Computed values

1. rhombohedral hafnium niobium nitride (HfNb₃N₄) (space group R3̄m, no. 166): vdW-DF-cx (remark: doubtful: it includes the strain energy of another functional's geometry) formation energy -1.60 eV per atom
2. lonsdaleite Si, uniaxial strain ε = +1% along [11̄00]: DFT-PBEsol lattice constant a 3.852 Å, lattice constant c 6.318 Å, density 2.312 g/cm³, mean distance to the nearest neighbour 2.352 Å, shortest distance from Si to its first shell of neighbours 2.352 Å, longest distance from Si to its first shell of neighbours 2.367 Å [lab value: Si (Fd-3m): density = 2328 kg/m³ (300 K, n-type); unstrained Si (δ-Si, α-La type, P63/mmc): a = 3.8, c = 6.28 Å (decompressed from β-Si)]
3. In2GaAlAs4 (space group Cm): revTPSS (remark: doubtful: it includes the strain energy of another functional's geometry) formation energy -0.25 eV per atom
4. B2 PdIn, uniaxial strain ε = -1.5% along [001]: DFT-PBEsol volume 17.1 Å³ per atom
5. Cu3Au-type Pt₃Zn: DFT-PBEsol density of states within about 0.2 eV of the Fermi level 0.846 states/eV per atom, mean Fermi velocity 4.496 10⁵ m/s
6. 2H-WTe₂, uniaxially strained by +1.5% along [11̄00], zero transverse strain: HSE06@PBE theoretical smallest direct gap 1.339 eV
7. monoclinic palladium nickel germanide (PdNi₃Ge₄) (space group Pm, no. 6), uniaxial strain ε = -3% along [100]: SevenNet-0 (machine-learned potential) volume 14.3 Å³ per atom
8. hcp Zn, biaxial ε∥ = +2.25%, (112̄0) plane: DFT-PBEsol (remark: doubtful) energy relative to the unstrained cell 7.365 meV/atom
9. Bi2OS2 (space group P4/nmm): vdW-DF-cx theoretical smallest direct gap 0.874 eV [lab value: band gap = 0.99 eV (tetragonal layered, CeOBiS2 type, powder, diffuse reflectance)]
10. antiperovskite Ti₃AlN: LAK volume 14.3 Å³ per atom
11. hexagonal silver aluminum oxide (AgAlO₂) (space group P6₃/mmc, no. 194), biaxial ε∥ = +1.5%, (0001) plane: HSE06@PBE theoretical smallest direct gap 4.317 eV
12. monoclinic indium gallium aluminum arsenide (InGa₂Al₂As₅) (space group Cm, no. 8), uniaxial strain ε = -2% along [010]: DFT-PBEsol volume 24.1 Å³ per atom
13. hedenbergite (CaFeSi₂O₆), biaxial ε∥ = +2%, (100) plane: DFT-PBEsol longest distance from O to its first shell of neighbours 1.697 Å, strain normal to the (100) plane -1.446 %
14. monoclinic intermetallic Hf₄PtZn (space group C2/m, no. 12): DFT (r2SCAN) mean distance from the Zn site to its 12 nearest neighbours 3.000 Å
15. cubic Nb₄CN₃ (space group Pm3̄m, no. 221): DFT-PBE volume 10.9 Å³ per atom
16. BC2O (space group Pmm2): revPBE (remark: doubtful: it relaxed to a cell whose proportions differ from the given one's by over 8%) volume 11.0 Å³ per atom